Simulation summary

| formula | symmetry | system | functional | volume [Å³ per atom] | experiment |
|---|---|---|---|---|---|
| HfLi2PbSe4 | No. 25 | at 3 GPa | WC | 21.3 | - |
| N8Si5Ti | No. 216 | - | PET-OMAD-S (machine-learned potential) | 8.8 | - |
| AgAsSe2 | P4/mmm | - | PBE | 21.4 | AgAsSe2 (R-3m): volume = 22.54 Å³/atom (diffraction) |
| AlBiCa2O6 | No. 225 | at 6 GPa | PBEsol | 11.6 | - |
| Ti3Mn2Al2B3 | R-3m | - | PBE | 12.9 | - |
| AlAs3In6P4 | No. 160 | - | WC | 26.2 | - |
| O8SiWZr2 | No. 160 | - | PBEsol | 26.0 | - |
| AlSb | F-43m | - | PET-MAD-S 1.6+D3(BJ) (machine-learned potential) | 29.1 | volume = 28.86 Å³/atom (diffraction) |
| ZnAl2Se4 | I-4 | - | PET-OMAD-S (machine-learned potential) | 23.5 | volume = 23.58 Å³/atom (diffraction) |
| Ag3BO3 | No. 155 | - | r2SCAN | 13.3 | volume = 13.59 Å³/atom (diffraction) |
| Cd2SeTe | No. 156 | - | LDA | 29.8 | - |
| AuNiSn8 | No. 21 | - | PET-OMAD-S (machine-learned potential) | 23.5 | - |